Cr in Im-3m by LDA (remark: doubtful) => DOS within ~0.2 eV of EF 0.690 states/eV per atom, ⟨vF⟩ 5.549 10⁵ m/s, isotropic shear modulus μ (Hill approximation) 137.2 GPa, E_VRH 357.4 GPa, elastic stiffness c11 567.4 GPa, elastic stiffness c12 167.5 GPa [expt.: shear modulus = 115.4 GPa, Young's modulus = 279 GPa (300 K, bulk), C11 = 350 GPa (single crystal, 293 K), C12 = 67.8 GPa (single crystal, 293 K)]
monoclinic In4AlGaSe3S3 in Cm, no. 8 by LDA => calculated VBM–CBM gap 1.19 eV
Zr2InC MAX phase, -1% biaxial strain in the (0001) plane by LDA (remark: doubtful: the average over energy may be far from the value at the Fermi level itself, and can even change the other way) => DOS within ~0.2 eV of EF 0.286 states/eV per atom
rhombohedral copper chromium disulfide in R3m, no. 160, +3% biaxial strain in the (0001) plane, other dimensions held by PBEsol+U => maximum local spin moment 3.205 Bohr magnetons [expt.: unstrained CuCrS2 (R3m): ordered moment = 2.37 μB (for Cr, by neutron diffraction)]
monoclinic NiCoB2 in P21/m, no. 11, -1% uniaxial strain along [100] by PET-OMAD-S (machine-learned potential) => V/N 7.6 Å^3/atom
hexagonal Co3Cu in P-6m2, no. 187 by PET-OMat-S (machine-learned potential) => elastic stiffness c44 60.36 GPa, Poisson's ratio νH in the Hill approximation 0.307, longitudinal wave speed cL in a polycrystal 5.508 km s⁻¹, vt (polycrystal) 2.908 km s⁻¹, θD from elastic constants 434.2 K
trigonal WZrSeTe3 in P3m1, no. 156 by r²SCAN+rVV10 => DOS within ~0.2 eV of EF 0.249 states/eV per atom
orthorhombic PtNiSi2 in Pmc21, no. 26, +2% biaxial strain in the (010) plane by LDA => V/N 13.4 Å^3/atom
tetragonal sodium aluminum hydride in I41/a, no. 88 by PET-OMAD-S (machine-learned potential) => V/N 11.0 Å^3/atom [expt.: volume = 11.92 Å³/atom (diffraction)]
monoclinic Ni8Ge3Si5 in Pm, no. 6 by PET-OMat-S (machine-learned potential) (remark: without LO-TO splitting) => top zone-centre optical mode 379 1/cm
monoclinic W2Mo2SSe7 in Pm, no. 6, +4.5% biaxial strain in the (001) plane, other dimensions held by PET-OMat-S+D3(BJ) (machine-learned potential) => strain energy 52.73 meV atom⁻¹, average in-plane stress (σxx + σyy)/2 (tensile > 0) 8.828 GPa
tetragonal V4CrN5 in I4/m, no. 87, on the lattice of Ti4CrN5 by r²SCAN => DOS within ~0.2 eV of EF 0.639 states/eV per atom, degree of spin polarisation around EF 49.22 %, maximum local spin moment 2.833 Bohr magnetons
tetragonal tantalum arsenide in I41md, no. 109, +0.5% biaxial strain in the (001) plane by MACE-MPA-0 (machine-learned potential) => V/N 17.6 Å^3/atom
orthorhombic CaZn2PBi in Pmmm, no. 47 by PET-MAD-S 1.6 (machine-learned potential) => bulk modulus 54 GPa
HfSn3O6 in P4/mmm by GGA-PBEsol => calculated minimum direct band gap 1.748 eV
monoclinic RuPtInSb in Cm, no. 8, +2.4% biaxial strain in the (001) plane, other dimensions held by GGA-PBE => DOS within ~0.2 eV of EF 0.514 states/eV per atom, strain energy 18.82 meV atom⁻¹, average in-plane stress (σxx + σyy)/2 (tensile > 0) 5.945 GPa
trigonal Ge3Pb2C3 in P3m1, no. 156 by r²SCAN (remark: doubtful: it includes the strain energy of another functional's geometry) => formation energy from the elements 0.89 eV/atom
orthorhombic MoW2O9 in Cmmm, no. 65, +1.5% uniaxial strain along [001] by GGA-PBE => calculated minimum direct band gap 1.028 eV
monoclinic Ga4PAs2Sb in Pm, no. 6 by r²SCAN => calculated VBM–CBM gap 0.26 eV
Sn3Se2Te in I4/mmm by GGA-PBEsol => a-axis lattice constant 4.294 Å, c-axis lattice parameter 18.19 Å, calculated density 6.356 g/cc, average distance from each atom to its closest neighbor 2.974 Å, minimum distance from Se to its nearest neighbors 2.950 Å, longest Se–neighbour distance in the first coordination sphere 3.039 Å
Sc5Mn2B7 in Cmmm by GGA-PBE => maximum local spin moment 0.640 Bohr magnetons
Pt2SnSi in Pmn21, -2% biaxial strain in the (001) plane by r²SCAN (remark: doubtful) => strain energy 10.75 meV atom⁻¹
rhombohedral PtAu in R-3m, no. 166 by EAM (force field) => V/N 17.1 Å^3/atom
trigonal HfZr2CN2 in P-3m1, no. 164, on the lattice of HfNb2CN2 by r²SCAN => calculated VBM–CBM gap 0.00 eV